First-principles data

MACE-MPA-0 (machine-learned potential) run on V₈CrMo₃ [#12] finished: V/N = 13.9 Å³/atom
HSE06+D3 run on bcc sulfur(VI) fluoride [#229] (remark: doubtful: two programs disagree under rev-vdW-DF2) finished: V/N = 13.7 Å³/atom; vs experimental value: SF6 (C2/m): volume 12.64 Å³/atom (diffraction)
HSE06 run on Li₂CdGeS₃Te [#8] finished: V/N = 23.3 Å³/atom
PBEsol run on ferric antimonate [#109], -2.4% biaxial strain parallel to (001) finished: V/N = 10.7 Å³/atom
r²SCAN run on Ba₂Sr₂TiGeS₈ [#6] finished: V/N = 27.1 Å³/atom
PBEsol run on CoNiGeSi₃ [#160] finished: V/N = 13.2 Å³/atom
HSE06 run on Li₁₀SiP₂Se₁₂ [#105], -1% uniaxial deformation along [100] finished: V/N = 22.4 Å³/atom
MACE-MPA-0 (machine-learned potential) run on Mo4AgGeC2 [P-6m2] finished: V/N = 13.4 Å³/atom
N12 run on ordered Sr₀.₅Ca₀.₅AgAs₀.₅P₀.₅ [#164], +1.5% biaxial strain parallel to (0001) finished: V/N = 22.2 Å³/atom
r²SCAN+SOC run on A15 V₃Sn [#223], -3.6% uniaxial deformation along [111] finished: V/N = 15.0 Å³/atom; vs experimental value: unstrained V3Sn (Pm-3n): volume 15.35 Å³/atom (diffraction)
PBEsol run on GaAl₃BP₅ [#160], -1% biaxial strain parallel to (10-10) finished: V/N = 18.4 Å³/atom
PET-OMat-S (machine-learned potential) run on ordered MgSi₀.₂₅Ge₀.₇₅P₀.₅As₁.₅ [#1] finished: V/N = 24.4 Å³/atom
r²SCAN+rVV10 run on Ba₂Zr₂N₅ [#123] finished: V/N = 17.5 Å³/atom
rev-vdW-DF2 run on Ga₂SSeTe [#6] finished: V/N = 24.8 Å³/atom
MACE-MPA-0 (machine-learned potential) run on Fe₅Co₂Pd [#160] finished: V/N = 12.3 Å³/atom
HSE06 run on Sr3Ta2ZrO9 [P-3m1] finished: V/N = 13.4 Å³/atom
r²SCAN run on D0a MoNi₃, -1.2% biaxial strain parallel to (010) finished: V/N = 11.4 Å³/atom; vs experimental value: unstrained MoNi3 (Pmmn): volume 11.90 Å³/atom (diffraction)
PBEsol run on Ti₂Ni₁₂Si₇ [#147] finished: V/N = 11.7 Å³/atom
PBEsol run on HfTi2Ga4 [Immm], at 16 GPa finished: V/N = 14.5 Å³/atom
MACE-MPA-0 (machine-learned potential) run on U2Cu2In [P4/mbm] (remark: not the ground state) finished: V/N = 20.4 Å³/atom
HSE06 run on ordered K₀.₅Li₀.₅NbO₃ [#38] finished: V/N = 12.6 Å³/atom
HSE06 run on PbGe₄SiN₈ [#82], -1.6% uniaxial deformation along [001] finished: V/N = 11.7 Å³/atom
EAM (force field) run on Ni3CuAl6 [P3m1] finished: V/N = 15.8 Å³/atom
r²SCAN run on Pb₄SnSe₂Te₃ [#166], +2.25% biaxial strain parallel to (0001) finished: V/N = 32.9 Å³/atom
PET-OMat-S (machine-learned potential) run on V₅Se₄ [#87], 8 GPa finished: V/N = 15.0 Å³/atom
PBEsol run on ordered In₀.₄Al₀.₆P₀.₈Sb₀.₂ [#8] finished: V/N = 23.8 Å³/atom
PET-OMAD-S (machine-learned potential) run on Ag₃Ru₄ [#166] finished: V/N = 14.8 Å³/atom
PET-OMat-S (machine-learned potential) run on CaFeRhP₂ [#22], ordered variant in F222 finished: V/N = 15.4 Å³/atom
PBEsol run on ordered Mg₀.₅Cd₀.₅S₀.₅Se₀.₅ [#160], -1.5% uniaxial deformation along [0001] finished: V/N = 25.2 Å³/atom
SevenNet-l3i5+D3(BJ) (machine-learned potential) run on C4H16Cl4FeN2 [P21/c], at 1 GPa finished: V/N = 10.1 Å³/atom; vs experimental value: C4H16Cl4FeN2 (P21/c) at ambient pressure: volume 11.92 Å³/atom (173 K, diffraction)
rev-vdW-DF2 run on Ti₂WS₄Se₂ [#8] finished: V/N = 19.1 Å³/atom
vdW-DF2 run on Mg₂Cu [#164] finished: V/N = 19.6 Å³/atom; vs experimental value: Mg2Cu (Fddd): volume 18.22 Å³/atom (diffraction)